[HSE06] Ba4HfTi3O12 [I4mm]: V/N = 13 Å3/atom
[evGW0] NaGe2N3 [Cmc21]: computed energy band gap = 4.7 eV
[the study of adsorption in HSE06 (starting from r2SCAN's structures)] thorium titanate [C2/c], (111) surface: HSE06 adsorption energy of OH = 1.87 eV
[QSGW with the vertex] AgCuInGaTe4 [I-4]: vertex-corrected QSGW band gap = 1.25 eV, minimum direct band gap from QSGW with vertex corrections = 1.25 eV
[r²SCAN] calcium zinc oxysulfide [P63mc]: V/N = 17 Å3/atom
[HSE06] γ-trititanium pentoxide: computed energy band gap = 0.7 eV; vs measured: Ti3O5 (C2/m): band gap = 0.14 eV
[r²SCAN] Sm4RhCu3 [Pmm2]: B_0 = 71 GPa
[HSE06] BaZn7O8 [P3m1]: V/N = 13 Å3/atom
[r²SCAN] cubic double perovskite lead scandium tantalate (remark: with spin-orbit coupling): energy relative to the most stable decomposition products = 50 meV/atom
[r²SCAN] GdPb3 [Pm-3m]: computed energy band gap = 0.0 eV
[r2SCAN+rVV10] ScSiTe3 [P-31m], (0001) surface: ionisation energy = 5.7 eV
[HSE06, as a correction to r2SCAN] MgAl2GeN4 [I-42m], (110) surface (remark: from the mean of two faces 0.8 eV apart): electron affinity χ calculated with HSE06 = 1.92 eV, HSE06 E_vac − E_VBM at the most stable surface = 6.65 eV
[r²SCAN] Ti3Mn2Au [P-3m1]: ΔH_f = -0.2 eV/atom
[PBEsol] Ti7VN8 [Fm-3m]: V/N = 9 Å3/atom
[r²SCAN] scheelite-type potassium perruthenate: elongation of the Wulff shape = 1, flatness of the Wulff construction = 1.13, weighted surface energy γ̄ (Wulff shape) = 0.21 J m⁻², nanoparticle formation energy (size 5 nm) = -1.197 eV/atom, equilibrium crystal shape (ECS) sphericity Ψ = 0.93
[PBEsol] Zr3NbC4 [R-3m]: magnetization M = 0.0 μB/atom
[r²SCAN] Cu2SiSeS2 [Cmc21], (110) surface: surface energy per unit area = 0.4 J m⁻²
[r²SCAN] KSnTe2 [I4/mcm]: volumetric mass density = 4.85 g/cm^3, energy relative to the most stable decomposition products = 38 meV/atom, atomization energy per atom = 2.82 eV/atom, density of states at the Fermi level = 0.25 per eV per atom
[r2SCAN+rVV10] Ba2GeP2 [P21/c]: B_0 = 42 GPa
[r²SCAN] Zr4C3O [C2/m]: V/N = 13 Å3/atom
[r²SCAN] Sc3SeS3 [I4132]: magnetization M = 0.0 μB/atom
[r²SCAN] Ca11Pb(O2)6F12 [P1]: magnetization M = 0.0 μB/atom
[r²SCAN] Ni5Ir4 [I4/mmm]: ΔH_f = 0.1 eV/atom
[r²SCAN] TaRu2Pt [P4/mmm], (111) surface: E_vac − E_F = 4.9 eV
[r2SCAN+U] CaMgTi2O6 [R3]: ΔH_f = -3.3 eV/atom
[r2SCAN+rVV10] AlSb2Te2Cl4 [P-1]: B_0 = 15 GPa
[HSE06] Ba2HfTiO6 [Fm-3m]: ΔH_f = -3.3 eV/atom
[r²SCAN] monoclinic HfO2 [P21/c]: surface oxygen vacancy formation energy = 6.71 eV
[r²SCAN] Pd2Au5Zn [Pbam]: modulus of rigidity = 34 GPa, Young modulus = 94 GPa
[r2SCAN+U, scaled to measurement] Mg3CdSe4 [P-43m]: photoluminescence (PL) emission energy of divalent manganese from r2SCAN with a Hubbard U correction = 2.33 eV
[an optimally tuned hybrid with spin-orbit coupling] ZnBe2Se3 [Cc]: computed energy band gap = 4.0 eV
[r2SCAN+U+rVV10] In2V2O7 [Fd-3m]: largest atomic magnetic moment = 0.82 μB, net magnetization = 0.20 T, energy gain of the FM state over the most stable alternative spin configuration = 3 meV per magnetic atom